First-principles data

PBEsol run on Hg2Zn4Se3Te3 in P3m1, trigonal finished: shear modulus (VRH average) = 19.93 GPa, Young's modulus E in the Hill approximation = 52.96 GPa, single-crystal elastic constant C11 = 80.34 GPa, single-crystal elastic constant C12 = 37.10 GPa, single-crystal elastic constant C13 = 33.93 GPa, single-crystal elastic constant C33 = 94.48 GPa
PBEsol run on NbCo2Ti in Fm-3m, cubic finished: net magnetization = 0.6 μ_B/atom
vdW-DF3-opt1 run on BaZrAsPO8 in Cm, monoclinic finished: theoretical energy band gap = 3.9 eV
SCAN run on VPtGa in F-43m, cubic, cell parameters taken from NbPtGa finished: theoretical direct gap E_g,dir = 0.759 eV
rVV10 run on low-pressure Mg3BN3, under biaxial strain of +1.5% in the (0001) plane, other dimensions fixed finished: strain energy E_s = 4.033 meV atom⁻¹, half-trace of the in-plane stress tensor (compression negative) = 3.280 GPa
HSE06 run on SrGaP in P4/nmm, tetragonal finished: wavenumber of the lowest-lying optical phonon at the Brillouin zone centre (negative if imaginary) = -49.25 cm⁻¹
r²SCAN-L run on NaIH6 in R-3m finished: E_f = 0.8 eV/atom
r2SCAN run on fluorite-type SrCl2 in Fm-3m finished: mean atomic volume = 29 Å³ per atom [experiment: volume 28.23 Å³/atom (diffraction)]
r2SCAN run on MgLaPt2Zn2 in P-3m1, trigonal (remark: without LO-TO splitting) finished: maximum zone-center phonon frequency (no LO-TO splitting) = 249 cm⁻¹
RPA@r²SCAN run on RhPt3 in P4/mmm, tetragonal finished: ΔE relative to Pm-3m = 5.97 meV atom⁻¹
PBEsol run on ThTeF2 in Pmmn, orthorhombic, uniaxial strain ε = -2.4% along [001] (remark: without LO-TO splitting) finished: maximum zone-center phonon frequency (no LO-TO splitting) = 385 cm⁻¹
LDA run on CsRbS in R-3m, rhombohedral finished: theoretical energy band gap = 1.9 eV
r²SCAN+D3(BJ)-ATM+SOC run on Ta3W6NbMo2 in Immm, orthorhombic finished: mean density of states in a window of roughly ±0.4 eV centred on E_F = 0.462 states/eV per atom, mixing enthalpy with respect to Immm TaW2Mo and Immm TaW2Nb = -5.959 meV atom⁻¹
PET-OMAD-S+D3(BJ) (machine-learned potential) run on In3Al3Sb2As4 in P3m1, trigonal, at 3 gigapascals finished: wavenumber of the lowest-lying optical phonon at the Brillouin zone centre (negative if imaginary) = 24.18 cm⁻¹
r2SCAN run on BeMn3Se4 in R3m, rhombohedral (remark: not the ground state) finished: highest spin magnetic moment among all atomic sites = 4.526 μB
MVS run on moissanite-6H (SiC) finished: theoretical energy band gap = 2.5 eV [experiment: band gap 3.02 eV (6-layer polytype, an indirect gap, less the exciton's binding energy, at 4.2 K, by photoluminescence)]